According to MACE-MPA-0 (machine-learned potential), cinnabar HgTe has a frequency of the lowest Γ-point optical mode (negative values denote imaginary frequencies) of 23.58 cm^-1.
According to DFT-PBE, hexagonal InN has a volume per atom of 16.1 A^3/atom. Experimentally, InN (P63mc) has a volume of 15.39 Å³/atom (diffraction).
At the rev-vdW-DF2 level, Bi<sub>2</sub>CoNiO<sub>6</sub> (space group No. 99) shows a unit-cell edge length a of 3.712 Å, a c of 8.426 Å, a theoretical density of 9.035 g/cm^3, an average nearest-neighbor distance ⟨d<sub>NN</sub>⟩ of 1.983 Å, a shortest Co–neighbor distance in the first coordination shell of 1.831 Å and a maximum first-shell bond length around cobalt of 1.881 Å.
At the DFT-PBEsol level, Hg<sub>2</sub>SSe (space group No. 115) shows an elastic modulus C<sub>44</sub> of 20.91 GPa, a polycrystalline Poisson's ratio ν (Hill average) of 0.381, a polycrystalline longitudinal elastic wave velocity v<sub>l</sub> of 3.093 km/s, an isotropic aggregate V<sub>S</sub> of 1.355 km/s and a Θ<sub>D</sub> (elastic) of 151.3 K.